Computed values

Measurements on BaPbO3 (Pm-3m) find a = 4.273 Å (cubic perovskite) and a density of 8.3 g/cm³ (perovskite). cubic perovskite barium metaplumbate was studied in GGA-PBEsol, where its lattice constant a equals 4.293 Å, its density equals 8.239 g/cm³, its mean distance to the nearest neighbour equals 2.324 Å and its mean distance from Pb to its 6 nearest neighbours equals 2.146 Å.

Within GGA-PBE, Sn substituting for As in Al6AsP2Sb3 (Cm) (1 in 4) is found to have a lattice constant a of 7.245 Å, a lattice constant b of 12.46 Å, a lattice constant c of 7.313 Å, a mean distance from the doped site to its 4 nearest neighbours of 2.641 Å and a change in volume per atom of 0.834 %.

Nb at the Ta position (Nb_Ta) in KNaTa2O6 (No. 123) (1 of 6 replaced) was studied in GGA-PBE, where its lattice constant a equals 4.000 Å, its lattice constant c equals 8.037 Å, its mean distance from the doped site to its 6 nearest neighbours equals 2.005 Å and its change in volume per atom equals 0.158 %.

HfZr2N3 (No. 71) was studied in GGA-PBEsol, where its lattice constant a equals 3.207 Å, its lattice constant b equals 4.533 Å, its lattice constant c equals 9.630 Å, its density equals 9.560 g/cm³, its mean distance to the nearest neighbour equals 2.252 Å and its shortest distance between two atoms equals 2.237 Å.

La2IrAgSb2 (No. 160) was studied in GGA-PBE, where its lattice constant a equals 4.748 Å and its lattice constant c equals 25.79 Å.

IrNiSi4 (No. 166) was studied in GGA-PBEsol, where its lattice constant a equals 3.917 Å, its lattice constant c equals 19.23 Å, its density equals 7.082 g/cm³, its mean distance to the nearest neighbour equals 2.362 Å and its mean distance from Ir to its 8 nearest neighbours equals 2.433 Å.

Within GGA-PBE, InAl2Sb3 (P3m1) is found to have a lattice constant a of 4.498 Å and a lattice constant c of 11.03 Å.

Within GGA-PBE, MoMn (No. 65) is found to have a lattice constant a of 3.122 Å, a lattice constant b of 4.279 Å, a lattice constant c of 4.124 Å, a density of 9.097 g/cm³, a mean distance to the nearest neighbour of 2.586 Å and a shortest distance between two atoms of 2.586 Å.

Sn2PtSe6 (No. 164) was studied in PBE+D3(BJ), where its lattice constant a equals 3.820 Å and its lattice constant c equals 16.72 Å.

N at the O position (N_O) (site 2 of 2) in MgSeO (No. 146) (1 of 8 replaced) was studied in GGA-PBE, where its lattice constant a equals 8.019 Å, its mean distance from the doped site to its 4 nearest neighbours equals 2.043 Å and its change in volume per atom equals 0.594 %.

P at the C position (P_C) in Zr5C2N3 (No. 166) (25% P doping) was studied in GGA-PBE, where its lattice constant a equals 3.307 Å, its lattice constant c equals 41.15 Å, its mean distance from the doped site to its 6 nearest neighbours equals 2.624 Å and its change in volume per atom equals 3.869 %.

Within r2SCAN+rVV10, P at the Te position (P_Te) (site 4 of 4) in SnGe4SeTe4 (No. 8) (1 of 12 replaced) is found to have a lattice constant a of 7.111 Å, a lattice constant b of 4.162 Å, a lattice constant c of 17.94 Å, a mean distance from the doped site to its 3 nearest neighbours of 2.480 Å and a change in volume per atom of -3.448 %.

N substituting for O in anatase TiO2 (I41/amd) (under +2.4% of biaxial strain in the (001) plane, 5% N) was studied in GGA-PBE, where its lattice constant a equals 3.894 Å, its lattice constant c equals 9.414 Å, its mean distance from the doped site to its 3 nearest neighbours equals 2.017 Å and its change in volume per atom equals 0.252 %.

Within GGA-PBEsol, a sheet of InSb3Se3Te3 is found to have a lattice constant a of 4.118 Å, a lattice constant b of 7.099 Å, a mean distance to the nearest neighbour of 2.835 Å, a height between the outermost atoms of 7.240 Å and a mean distance from Te to its 3 nearest neighbours of 3.033 Å.

Ti at the Al position (Ti_Al) in AlInO3 (No. 194) (1 of 8 replaced) was studied in GGA-PBEsol, where its lattice constant a equals 3.276 Å, its lattice constant c equals 11.95 Å, its mean distance from the doped site to its 5 nearest neighbours equals 1.931 Å and its change in volume per atom equals 1.801 %.

Within GGA-PBEsol, TaCrN2 (P-6m2) is found to have a lattice constant a of 2.837 Å, a lattice constant c of 5.409 Å, a density of 11.49 g/cm³, a mean distance to the nearest neighbour of 2.099 Å and a mean distance from Cr to its 6 nearest neighbours of 2.073 Å.

Al at the Cd position (Al_Cd) in cadmium tin arsenide (No. 166) (1 of 7 replaced) was studied in GGA-PBEsol, where its lattice constant a equals 3.977 Å, its lattice constant c equals 19.25 Å, its mean distance from the doped site to its 6 nearest neighbours equals 2.666 Å and its change in volume per atom equals -1.016 %.

Pt3Zn3Sn2 (No. 25) was studied in r²SCAN, where its lattice constant a equals 4.808 Å, its lattice constant b equals 5.979 Å and its lattice constant c equals 4.644 Å.

Within DFT-LDA, LiMg2Sn (No. 8) is found to have a lattice constant a of 10.89 Å, a lattice constant b of 3.334 Å, a lattice constant c of 5.143 Å, a density of 3.498 g/cm³, a mean distance to the nearest neighbour of 2.965 Å and a β of the conventional cell of 117.6 °.

W at the Zr position (W_Zr) (next to 10 Si and 4 Zr) in ordered Hf0.25Zr0.75Si2 (No. 21) (16.7% W doping) was studied in GGA-PBE, where its lattice constant a equals 5.043 Å, its lattice constant b equals 8.894 Å, its lattice constant c equals 8.605 Å, its mean distance from the doped site to its 14 nearest neighbours equals 2.940 Å and its change in volume per atom equals -2.764 %.

Within GGA-PBEsol, Cu at the Ru position (Cu_Ru) in RuIrCo3 (No. 8) (25% Cu doping) is found to have a lattice constant a of 8.362 Å, a lattice constant b of 2.576 Å, a lattice constant c of 6.204 Å, a mean distance from the doped site to its 12 nearest neighbours of 2.548 Å and a change in volume per atom of -0.377 %.

Within GGA-PBE, GaAl2 (No. 12) is found to have a lattice constant a of 14.90 Å, a lattice constant b of 2.968 Å, a lattice constant c of 4.890 Å, a density of 3.979 g/cm³, a mean distance to the nearest neighbour of 2.852 Å and a β of the conventional cell of 107.3 °.

Within r²SCAN, Ge at the Al position (Ge_Al) (next to 3 P and 1 Sb) in In4Al2P3Sb3 (No. 8) (16.7% Ge doping) is found to have a lattice constant a of 16.02 Å, a lattice constant b of 4.281 Å, a lattice constant c of 10.26 Å, a mean distance from the doped site to its 4 nearest neighbours of 2.683 Å and a change in volume per atom of 0.395 %.

Nb at the Hf position (Nb_Hf) in FeB-type hafnium monosilicide (No. 62) (6.25% Nb doping) was studied in r²SCAN, where its lattice constant a equals 6.852 Å, its lattice constant b equals 3.762 Å, its lattice constant c equals 5.217 Å, its mean distance from the doped site to its 7 nearest neighbours equals 2.716 Å and its change in volume per atom equals -0.662 %.

Y2CO (R-3m) was studied in GGA-PBEsol, where its lattice constant a equals 3.489 Å, its lattice constant c equals 16.95 Å, its density equals 5.739 g/cm³, its mean distance to the nearest neighbour equals 2.450 Å and its shortest distance between two atoms equals 2.439 Å.

Within DFT-LDA, chromium(III) telluride (No. 148) is found to have a lattice constant a of 6.641 Å and a lattice constant c of 17.17 Å.

Within DFT-LDA, Ga at the Cd position (Ga_Cd) (site 8 of 8) in ordered CdS0.625Se0.375 (No. 6) (1 of 16 replaced) is found to have a lattice constant a of 6.781 Å, a lattice constant b of 4.145 Å, a lattice constant c of 14.33 Å, a mean distance from the doped site to its 4 nearest neighbours of 2.395 Å and a change in volume per atom of -0.223 %.

Within GGA-PBE, TiSn3S8 (R-3m) is found to have a lattice constant a of 7.469 Å and a lattice constant c of 17.56 Å.

ordered Sr0.6Ca0.4O (No. 12) was studied in DFT-LDA, where its lattice constant a equals 11.55 Å, its lattice constant b equals 3.486 Å, its lattice constant c equals 8.565 Å, its density equals 4.687 g/cm³, its mean distance to the nearest neighbour equals 2.409 Å and its β of the conventional cell equals 119.6 °.

Within r²SCAN, ordered Ge0.5Si0.5O2 (No. 65) is found to have a lattice constant a of 6.047 Å, a lattice constant b of 6.112 Å, a lattice constant c of 2.776 Å, a density of 5.332 g/cm³, a mean distance to the nearest neighbour of 1.804 Å and a shortest distance between two atoms of 1.794 Å.

In the lab, Mo2GaC (P63/mmc) shows a = 3.01, c = 13.18 Å (powder). Within GGA-PBEsol, Mo2GaC MAX phase (No. 194) is found to have a lattice constant a of 3.030 Å and a lattice constant c of 13.08 Å.

Within r²SCAN, Ta at the Hf position (Ta_Hf) in C15 HfZn2 (No. 227) (6.25% Ta doping) is found to have a lattice constant a of 7.264 Å, a mean distance from the doped site to its 16 nearest neighbours of 3.014 Å and a change in volume per atom of -0.535 %.